First-principles data

Crystal, Symmetry, Theory, Calculated direct band gap [eV], lab value
tetragonal CsSn₂Br₅, I4/mcm, HSE06@PBE, 3.426, "optical gap 3.3 eV (powder, diffuse reflectance)"